{"compound": "Ag2CrO2", "space_group": "P-3m1", "method": "hybrid DFT (HSE06)", "average volume per atom [Å³ per atom]": 13.2}
{"compound": "FeCo7", "space_group": "Im-3m", "method": "revTPSS", "average volume per atom [Å³ per atom]": 10.7}
{"compound": "BaCu4As3", "space_group": "P4/mmm", "method": "DFT (r2SCAN)", "average volume per atom [Å³ per atom]": 18.9}
{"compound": "Sc7Pd2Te2", "space_group": "Imm2", "method": "revTPSS", "average volume per atom [Å³ per atom]": 22.1}
{"compound": "InSe3", "space_group": "P1", "method": "hybrid DFT (HSE06)", "average volume per atom [Å³ per atom]": 32.2}
{"compound": "Er7IrI12", "space_group": "R-3", "method": "hybrid DFT (HSE06)", "average volume per atom [Å³ per atom]": 38.0}
{"compound": "CaSnP", "space_group": "P4/nmm", "method": "r2SCAN+rVV10", "average volume per atom [Å³ per atom]": 25.4}
{"compound": "SrO3", "space_group": "Aea2", "method": "DFT (r2SCAN)", "average volume per atom [Å³ per atom]": 14.2}
{"compound": "Cu6TiO8", "space_group": "I422", "method": "r2SCAN+U", "average volume per atom [Å³ per atom]": 12.4}
{"compound": "ordered Rb0.25Na0.75Ag2", "space_group": "R3m", "method": "DFT (r2SCAN)", "average volume per atom [Å³ per atom]": 21.9}
{"compound": "Sc4O", "space_group": "I4_1/amd", "method": "r2SCAN+rVV10", "average volume per atom [Å³ per atom]": 19.2}
{"compound": "ordered SiTe0.5Se0.5", "space_group": "Pm", "method": "DFT-PBEsol", "average volume per atom [Å³ per atom]": 22.3}
{"compound": "Hf2Te3", "space_group": "R-3", "method": "DFT (r2SCAN)", "average volume per atom [Å³ per atom]": 28.1}
{"compound": "Ba2CrNbO6", "space_group": "R-3m", "method": "DFT (r2SCAN)", "average volume per atom [Å³ per atom]": 13.8}
{"compound": "MgGe(PO4)2", "space_group": "C2/m", "method": "DFT (r2SCAN)", "average volume per atom [Å³ per atom]": 10.5}
{"compound": "dirubidium disulfide", "space_group": "P-62m", "method": "r2SCAN+rVV10", "average volume per atom [Å³ per atom]": 33.9, "measured": "Rb2S2 (R-3m): volume 39.38 Å³/atom (diffraction)"}
{"compound": "MgCd2Te3", "space_group": "Cc", "method": "r2SCAN+rVV10", "average volume per atom [Å³ per atom]": 34.2}
{"compound": "KSbO3-type La3Ir3O11", "method": "DFT (r2SCAN)", "average volume per atom [Å³ per atom]": 12.6, "measured": "volume 12.60 Å³/atom (diffraction)"}
{"compound": "BaPtGa", "space_group": "P2_13", "method": "DFT (r2SCAN)", "average volume per atom [Å³ per atom]": 27.0}
{"compound": "Zn2SiTe4", "space_group": "I-4", "method": "r2SCAN+rVV10", "average volume per atom [Å³ per atom]": 29.1}
{"compound": "SrSc2O4", "space_group": "Fd-3m", "method": "DFT (r2SCAN)", "average volume per atom [Å³ per atom]": 14.2}
{"compound": "dipotassium tetrafluoroberyllate", "space_group": "Pnma", "method": "r2SCAN+rVV10", "average volume per atom [Å³ per atom]": 13.9, "measured": "volume 14.41 Å³/atom (diffraction)"}
{"compound": "chalcopyrite CdGeP2", "space_group": "I-42d", "method": "r2SCAN+rVV10", "average volume per atom [Å³ per atom]": 22.2, "measured": "volume 22.15 Å³/atom (diffraction)"}
{"compound": "Li3Ag", "space_group": "Fm-3m", "method": "r2SCAN+rVV10", "average volume per atom [Å³ per atom]": 16.5}